First-principles data

Q: What does TASK give for EuCuAs (space group I4$_{1}$md, no. 109)?
A: The calculated energy gap is 0.00 eV.
Measurements on EuCuAs (hexagonal BeZrSi-type, P63/mmc) find a band gap of 0 eV (metallic, no gap).

Task: estimate the PBE0 result for MgZn$_{3}$S$_{2}$Se$_{2}$ (space group R3m, no. 160).
Answer: calculated energy gap 3.46 eV

Task: estimate the DD-r²SCANH result for SnGe$_{2}$Si$_{3}$N$_{8}$ (space group Cc, no. 9).
Answer: calculated energy gap 5.13 eV

Q: What does optB88-vdW give for Ni3P2 (space group P-4m2) (+1% uniaxial strain along [100])?
A: The calculated energy gap is 0.00 eV.

Q: What does HSE give for Na$_{2}$Li$_{2}$ZrS$_{2}$O$_{2}$ (space group C2/m, no. 12)?
A: The calculated energy gap is 2.59 eV.

Task: estimate the HISS result for chrysene (C$_{18}$H$_{12}$).
Answer: calculated energy gap 3.43 eV
In the lab, it shows an optical gap of 3.3 eV (20 K, transmission EELS).

Q: What does evGW0@r²SCAN give for Cd$_{2}$Zn$_{4}$S$_{5}$Te (space group P3, no. 143) (-4.5% (0001) biaxial strain)?
A: The calculated energy gap is 2.82 eV.

Task: estimate the HSE result for Sc$_{4}$CoRu$_{3}$C$_{8}$ (space group I$\bar{4}$2m, no. 121) (1.5 GPa).
Answer: calculated energy gap 0.00 eV

Task: estimate the AM05 result for MnPdN2 (space group I-42d) (on the lattice of MnNiN2).
Answer: calculated energy gap 0.00 eV

Q: What does rev-vdW-DF2 give for carbon dioxide (space group Pnma, no. 62) (2 GPa)?
A: The calculated energy gap is 6.56 eV.

Q: What does HSE give for Ge$_{5}$S$_{2}$SeTe$_{2}$ (space group R$\bar{3}$m, no. 166)?
A: The calculated energy gap is 0.43 eV.

Q: What does optB88-vdW give for Cs2RbRhO6 (space group Fm-3m)?
A: The calculated energy gap is 0.00 eV.

Q: What does MN12-SX give for VCu (space group P4/mmm)?
A: The calculated energy gap is 0.00 eV.

Task: estimate the HSE result for In$_{5}$N$_{2}$As$_{2}$Sb (space group R3m, no. 160) (uniaxial [0001] strain of -1%).
Answer: calculated energy gap 0.00 eV

Task: estimate the PBEsol+DMFT result for ReRuFeAl (space group F$\bar{4}$3m, no. 216).
Answer: calculated energy gap 0.00 eV

Q: What does HSE give for Mn$_{2}$IrNi$_{3}$Ga$_{2}$ (space group P$\bar{4}$m2, no. 115)?
A: The calculated energy gap is 0.00 eV.

Q: What does MS-B86bl give for Ta4Fe5Ge (space group P4/mmm) (on the lattice of V4Fe5Ge)?
A: The calculated energy gap is 0.00 eV.

Q: What does r²SCAN give for Ti$_{3}$Fe$_{2}$Pd (space group P4/mmm, no. 123) (+3% (001) biaxial strain)?
A: The calculated energy gap is 0.00 eV.

Task: estimate the r²SCAN result for LaYCu$_{4}$Si$_{4}$ (space group Cmmm, no. 65).
Answer: calculated energy gap 0.00 eV

Task: estimate the HSE result for ordered GaP$_{0.875}$As$_{0.125}$ (space group Fmm2, no. 42).
Answer: calculated energy gap 2.19 eV

Task: estimate the HSE result for CrCu$_{2}$ZnN (space group P4/mmm, no. 123) (-4.5% (001) biaxial strain).
Answer: calculated energy gap 0.00 eV

Task: estimate the HSE result for beta-dichromium nitride (space group P$\bar{3}$1m, no. 162).
Answer: calculated energy gap 0.00 eV
Experimentally, it has a band gap of 0 eV (metallic, no gap).

Task: estimate the evGW@r²SCAN result for La4Ti3O12 (space group R-3) (+1.6% biaxial strain in the (0001) plane, other dimensions held).
Answer: calculated energy gap 5.54 eV
As measured, unstrained La4Ti3O12 (R-3) has a band gap of 3.95 eV (powder, diffuse reflectance onset).

Q: What does HSEsol give for NaGaTe2 (sodium gallium telluride) (space group I4/mcm, no. 140) (on the lattice of InGaTe2)?
A: The calculated energy gap is 0.68 eV.